Simulation summary

ordered Ga0.5Al0.5N (No. 6) | LDA | volume: 11 Å3/atom
ordered W0.5Mo0.5Se2 (No. 51), (001) biaxial strain, ε = +1% | r2SCAN+D3(BJ) | computed minimum direct energy gap: 1.377 eV [expt.: unstrained W0.5Mo0.5Se2 (alloy, P63/mmc): smallest direct gap = 1.56 eV (optical absorption at room temperature)]
InSb3Se2Te4 (No. 6) | PBE+D3(BJ) | avg. NN distance at the In site (6 neighbors): 2.931 Å
MgIn2SiO6 (No. 187) | GGA-PBE | E_form: -1.9 eV per atom
In8Te2Se5S, nanosheet, uniaxially strained in-plane by -1.5%, normal to a shortest lattice vector | GGA-PBEsol | IP: 5.8 eV
cubic AlP, pressurized to 6 GPa | WC | computed energy gap: 1.3 eV [expt.: AlP (F-43m) at ambient pressure: band gap = 2.5 eV]
CuAu-ordered GaP0.5As0.5 (No. 115), uniaxially strained by -0.5% along [001] | GGA-PBEsol (remark: without LO-TO splitting) | highest phonon wavenumber at q = 0 (without LO–TO splitting): 345 cm-1
ordered In0.5Ga0.5Se, nanosheet | PBE+SOC (remark: doubtful) | electron affinity: 4.1 eV
Li2AgP (No. 194) | MACE-MPA-0 (machine-learned potential) (remark: without LO-TO splitting) | highest phonon wavenumber at q = 0 (without LO–TO splitting): 410 cm-1
Sc2GaAl2Sb5 (No. 8), Cm configuration, 50% heteroatomic pairs | GGA-PBEsol | E_form: -0.2 eV per atom
CrFeCo4Ge2 (No. 166) | GGA-PBEsol (remark: doubtful: the average over energy may be far from the value at the Fermi level itself, and can even change the other way) | density of states within about 0.2 eV of the Fermi energy: 0.533 states/eV per atom | spin polarization near EF: 26.13 %
cubic NaTaO3 (No. 221) | PBE0@PBE | computed energy gap: 4.8 eV [expt.: NaTaO3 (perovskite, Pnma): band gap = 4.0 eV (approximate)]
GaAlAsSb (No. 160), (0001) biaxial strain, ε = +1.6% | GGA-PBEsol | lattice parameter along the a axis: 4.256 Å | cell parameter along the c axis: 20.35 Å | ρ_calc: 4.579 g cm⁻³ | average nearest-neighbour interatomic distance: 2.530 Å | shortest Ga–neighbor distance in the first coordination shell: 2.563 Å | longest Ga bond length in the first coordination shell: 2.648 Å
Na2Ti7Cr2O19 (No. 12) | PBE+U | lattice parameter along the a axis: 12.34 Å | lattice constant b: 3.795 Å | cell parameter along the c axis: 15.70 Å | lattice parameter β (conventional cell): 104.8 deg
KCdCl3 (No. 221) | GGA-PBE (remark: doubtful) | mh* (harmonic average over directions): 0.620 m₀
Pt6Ge2Si (No. 174) | LDA | density of states within about 0.2 eV of the Fermi energy: 0.209 states/eV per atom
RbInS2 (No. 122), pressurized to 4.5 GPa | GGA-PBE | CBM effective mass: 0.31 m₀
ordered Cd0.75Zn0.25Se (No. 156), +4.5% shear, axes [11-20] and [1-100] | Stillinger-Weber (force field) | strain energy Es: 5.502 meV/atom | shear component of the stress tensor: 1.479 GPa
HfGeO4 (No. 113) | GGA-PBEsol | frequency of the lowest Γ-point optical mode (negative values denote imaginary frequencies): 91.22 cm-1 | average high-frequency dielectric constant: 4.714 | orientationally averaged refractive index in the long-wavelength limit: 2.171 | optical birefringence (extraordinary minus ordinary): 0.117
hexagonal La2O3 | GGA-PBE | frequency of the lowest Γ-point optical mode (negative values denote imaginary frequencies): 97.42 cm-1
Pb3Sn3WO12 (No. 146) | CHGNet 0.3.0 (machine-learned potential) | bulk modulus K: 93 GPa
CsKI2 (P-3m1) | GGA-PBEsol | CBM effective mass: 0.31 m₀
AlB3N4 (No. 25) | GGA-PBE | computed energy gap: 2.6 eV
GaAl5P3As3 (No. 156), pressurized to 4 GPa | GGA-PBEsol | computed minimum direct energy gap: 1.651 eV
In4GaBN6 (Cm) | r²SCAN | CBM effective mass: 0.11 m₀
Na6SbBi (No. 187), [1-100] axis strained by +1%, remaining dimensions unchanged | GGA-PBE | strain energy Es: 0.334 meV/atom | σ_uniaxial (tensile > 0): 0.344 GPa
Ti3VO8 (No. 8), (001) biaxial strain, ε = -2% | LDA | net spin moment: 0.1 μB/atom
PtAuCd2Ge2 (R-3m) | SevenNet-l3i5 (machine-learned potential) | Hill shear modulus: 7.36 GPa | Young's modulus (Voigt–Reuss–Hill average): 21.12 GPa | single-crystal elastic constant C11: 75.18 GPa | single-crystal elastic constant C12: 62.41 GPa | single-crystal elastic constant C13: 45.33 GPa | single-crystal elastic constant C33: 53.23 GPa
ordered W0.75Mo0.25S2 (No. 44), (010) biaxial strain, ε = +1.5% | GFN1-xTB (tight binding) | mh* (harmonic average over directions): 0.782 m₀ | strain energy Es: 5.290 meV/atom | average of the two in-plane principal stresses (tension taken as positive): 3.206 GPa
Hg2Zn3SeTe4 (No. 44), (001) biaxial strain, ε = +3% | LDA | longest Zn bond length in the first coordination shell: 2.636 Å | perpendicular strain ε⊥ along the (001) normal: -4.003 %
Cd6S4SeTe (No. 156) | HSEsol | computed energy gap: 0.5 eV
FeCo4O5 (No. 2) | PBE+U | net spin moment: 0.0 μB/atom